DFT results

Ga5N2As3 (Imm2) | HSE | average volume per atom 17.5 Å^3/atom
Sc₄As₃Se (Pm3̄m, No. 221) | HSE | average volume per atom 20.3 Å^3/atom
Ta2CuAl (I4/mmm) | PET-OMAD-S (machine-learned potential) | average volume per atom 15.4 Å^3/atom
WIr₂Si₂ (tungsten iridium silicide) (P3̄m1, No. 164) | r²SCAN | average volume per atom 14.8 Å^3/atom
Ag₂GeTe₃ (Cm, No. 8) | GGA-PBEsol | average volume per atom 30.3 Å^3/atom
MgBaC₂N₄ (P2/m, No. 10) | r²SCAN | average volume per atom 14.8 Å^3/atom
BiInO₃ (bismuth indium oxide) (Pna2₁, No. 33) | MACE-MPA-0 (machine-learned potential) | average volume per atom 14.6 Å^3/atom [experiment: volume = 13.99 Å³/atom (diffraction)]
Cu₄As (copper arsenide) (I4/m, No. 87), +2.4% uniaxial deformation along [110] | r²SCAN | average volume per atom 12.6 Å^3/atom